Computed values

At the r2SCAN meta-GGA level, tetragonal TiNbZn₆ (space group #123) shows a calculated band gap of 0.00 eV.
According to B1WC, orthorhombic SnGeO₄ (space group #65) (-1.5% isotropic strain within the (001) plane) has a calculated band gap of 2.80 eV.
When unstrained La3TaO7 (orthorhombic weberite, Cmcm) is measured, the band gap is 4.6 eV. At the HSE06 hybrid DFT level, orthorhombic La₃TaO₇ (space group #63) (same cell size and shape as Y₃TaO₇) shows a calculated band gap of 5.32 eV.
According to DFT (PBEsol), 2H-CuAlO2 (space group P63/mmc) (at 8 GPa) has a calculated band gap of 2.11 eV.
At the rVV10 level, Ta2TiSnS8 (space group P-1) shows a calculated band gap of 0.00 eV.
At the HISS level, SnSi4C5 (space group R3m) shows a calculated band gap of 1.64 eV.
According to evGW@r2SCAN, GaBP2 (space group P-4m2) (+0.8% uniaxial strain along [100]) has a calculated band gap of 1.52 eV.
According to SCAN, rhombohedral Al₅AsSb₄ (space group #160) (-0.8% isotropic strain within the (0001) plane) has a calculated band gap of 0.74 eV.
At the PBEsol+D3 level, CsRb2Na3As2 (space group R-3m) shows a calculated band gap of 0.16 eV.
According to LAK, orthorhombic ScY₂N₃ (space group #71) has a calculated band gap of 0.74 eV.
In experiments on SrFeO3 (Pm-3m), the band gap is 0.0 eV (film, ellipsometry). According to r2SCAN+rVV10, cubic perovskite strontium ferrate(IV) (space group #221) (uniaxial strain ε = +1.5% along [001]) has a calculated band gap of 0.00 eV.
According to M08-SO, tetragonal CsKS (space group #131) (same cell size and shape as CsRbS) has a calculated band gap of 3.58 eV.